Simulation summary

Compound	Space group	System	Functional	Calculated bandgap [eV]	experiment
U3Si2Ge2	I4/mmm	-	PBEsol	0.00	-
C14H18Ag2Cl4N2	C2/m	+3% biaxial strain in the (001) plane	HISS	1.85	-
CaInCuS3	Cmcm	-	HSE06	1.70	-
UPt5Al2	I4/mmm	-	HSE06	0.00	-
Zr4S2Se5Te	P3m1	(0001) biaxial strain, ε∥ = +1.5%, ε⊥ = 0	sX-LDA	0.00	-
BaZn2As2	P-3m1	ε_biax = +1% in the (0001) plane	TPSSh	0.74	unstrained BaZn2As2 (tetragonal ThCr2Si2-type (beta), I4/mmm): band gap = 0.23 eV (ceramic, four-probe dc conductivity)
Ni2PdAl	P4/mmm	-	PBEsol	0.00	-
Ba2Pd4AuBi3	P-4m2	-	HSE06	0.00	-
SbNSe	P21/c	ε_biax = +2% in the (001) plane	r2SCAN+D3(BJ)	1.22	-
C40 titanium disilicide	P6222	uniaxial [1-100] strain of +1%	HSEsol	0.00	unstrained TiSi2 (ε): band gap = 0 eV (metallic, no gap)
Y2NiZn	P21/m	uniaxial [001] strain of -0.8%	r2SCAN	0.00	-
Y5ScPt3Pd3	Imm2	-	HISS	0.00	-
NaCaInF6	P3	-	PBEsol	4.41	-
α-BeCl2	Ibam	-	r2SCAN+D3(BJ)	7.08	-
V3CoGaTe8	R3m	-	r2SCAN	0.00	-
NbRe2S4Se2	P3m1	-	LAK	0.00	-
Sr2CuZn2Sb3	P63/mmc	P = 1.5 GPa	HSE12	0.36	-
C4H4I2ZnN2	Imma	at 6 GPa	vdW-DF3-opt2	0.83	-
InGaSbAs	Cm	-	SCAN	0.00	-
K2Cu2STe	Amm2	-	HSE06	2.40	-
Hf2ZrNbO8	P-42m	-	LAK	0.00	-
LaLuCu2O6	R32	-	SCAN	0.00	-
Pb2CdSnSe4	P3m1	-	PBE0	2.00	-
Lu2CoCuO6	R-3	cell parameters taken from La2CoCuO6	HSE06	1.74	-